Computed values

Calculations on orthorhombic ClCsO₂ (Cmcm) with r2SCAN+D4 yield a calculated smallest direct gap of 3.172 eV.
With EAM (force field), we obtain for MoPt2Cu (P4/mmm) a volume of 14 Å³/atom.
With r2SCAN+D3(BJ)-ATM, we obtain for tetragonal AsPd₅Zn (P4/mmm) a density of states within about 0.2 eV of the Fermi level of 0.341 states/eV per atom.
Calculations on orthorhombic KLi₂S₂SbSe₂ (Fmm2) with PET-OMat-S (machine-learned potential) yield a formation energy of -0.8 eV/atom.
With optB88-vdW, we obtain for rhombohedral Ca₄HIN₂ (R-3m) a formation energy of -1.3 eV/atom.
Calculations on monoclinic Ca₂HfP₄Zr (P2/m) with PET-OMat-S (machine-learned potential) yield a lowest optical phonon at the zone centre (negative if imaginary) of 88.29 cm⁻¹.
With PET-MAD-S 1.6 (machine-learned potential), we obtain for YSc6AlN8 (Cmmm) a bulk modulus of 193 GPa.
With PBEsol, we obtain for trigonal As₂BIn₅Sb₄ (P3m1) (remark: doubtful: the cell is unstable against strain in DFT) an elastic constant C11 of -39.78 GPa, an elastic constant C12 of 144.4 GPa, an elastic constant C13 of 29.98 GPa, an elastic constant C33 of 96.96 GPa and an elastic constant C44 of 13.01 GPa.
Calculations on orthorhombic Bi₂La₃Se (Immm) (on the lattice of La3Bi2Te) with HSE06 yield a density of states within about 0.2 eV of the Fermi level of 0.304 states/eV per atom.
Calculations on tetragonal FeNb₂PtSn₂ (I-42d) (-1.5% biaxial strain in the (100) plane) with PET-OMat-S (machine-learned potential) (remark: without LO-TO splitting) yield a highest zone-center phonon frequency of 272 cm-1.
Calculations on orthorhombic dititanium carbide (Pbcn) with PBEsol yield a phonon-limited resistivity at 300 K of 82 μΩ cm.
With HSE06, we obtain for monoclinic scandium orthoniobate (C2/m) a formation energy of -3.2 eV/atom.
Calculations on monoclinic Lu₂O₅Zr (C2/c) with AK13 (remark: doubtful) yield a hole mass (harmonic mean over directions) of 2.783 m_e.
Calculations on tetragonal cobalt disilicide (I4/mcm) (on the lattice of CoGe2) with HSE06 yield a density of states within about 0.4 eV of the Fermi level of 0.270 states/eV per atom and a highest zone-centre vibration of the computed cell of 339.0 cm⁻¹.
Calculations on Sc2AsN (P4/mmm) with PBEsol (remark: without LO-TO splitting) yield a highest zone-center phonon frequency of 398 cm-1.
With r2SCAN+rVV10, we obtain for monoclinic S₃SeZr₂ (Pm) a lowest optical phonon at the zone centre (negative if imaginary) of 69.17 cm⁻¹.
Calculations on cubic AsBaK (F-43m) with PBEsol (remark: without LO-TO splitting) yield a highest zone-center phonon frequency of 131 cm-1.
When Sc2RuIn (P4/mmm) at ambient pressure is measured, the volume is 19.23 Å³/atom (293 K, diffraction). Calculations on Sc2RuIn (P4/mmm) (at 1 GPa) with PET-OMAD-S (machine-learned potential) yield a volume of 19 Å³/atom.
Calculations on trigonal As₂Li₃Y (P-3m1) with PET-OMAD-S (machine-learned potential) yield a bulk modulus of 54 GPa.
Calculations on hexagonal In₃Sc₃Si₂Zn (P-62m) with HSE06 yield a formation energy of -0.4 eV/atom.
With WC, we obtain for monoclinic Ge₃Hf₄Si (Pm) (remark: doubtful: it includes the strain energy of another functional's geometry) an energy of mixing from HfSi and HfGe in the Pnma structure of 7.741 meV/atom.
Calculations on Na2LiNb3O6 (Cm) with HSE06 (remark: doubtful: it includes the strain energy of another functional's geometry) yield an energy of mixing from LiNbO2 and NaNbO2 in the R3m structure of 20.19 meV/atom.
With MACE-MPA-0 (machine-learned potential), we obtain for tetragonal Au₂Ta (I4/mmm) a volume of 17 Å³/atom.
With HISS, we obtain for hexagonal MnPd₅ (P-62m) (remark: not the ground state) a volume of 15 Å³/atom.
With PBEsol, we obtain for tetragonal Na₂NbO₄Rb (I-42m) an elastic constant C33 of 41.43 GPa, an elastic constant C44 of 16.98 GPa, a Poisson's ratio (Hill average) of 0.300, a longitudinal speed of sound in a polycrystal of 4.240 km/s, a transverse speed of sound in a polycrystal of 2.265 km/s and an elastic Debye temperature of 294.8 K.
Measurements on BeO (wurtzite, P63mc) find a band gap of 10.6 eV. With r2SCANh, we obtain for cubic beryllium monoxide (Fm-3m) a calculated band gap of 10.4 eV.
With v2-sregTM, we obtain for monoclinic strontium tellurate (P2/c) a hole mass (harmonic mean over directions) of 2.504 m_e.
Calculations on orthorhombic Ga₄InP₅ (Imm2) with PBEsol yield a lowest optical phonon at the zone centre (negative if imaginary) of 65.95 cm⁻¹, a mean electronic relative permittivity of 10.85, a mean lattice thermal conductivity at 300 K of 40.49 W/(m K), a mean lattice thermal conductivity at 300 K with a single isotope of each element of 42.25 W/(m K) and a long-wavelength refractive index (mean over directions) of 3.295.
Calculations on monoclinic Ge₃Mn₂Pd₂SiSr₂ (C2) with HISS yield a calculated band gap of 0.0 eV.
With LDA, we obtain for orthorhombic CaMg₂PdPt (Cmcm) a calculated band gap of 0.0 eV.
Measurements on unstrained Nb3Rh (Pm-3n) find a volume of 16.73 Å³/atom (diffraction). Calculations on Cr3Si-type Nb₃Rh (+1% biaxial strain in the (111) plane) with HSE06 yield a volume of 17 Å³/atom.
With HSE06, we obtain for MgCdSTe (R3m) a volume of 29 Å³/atom.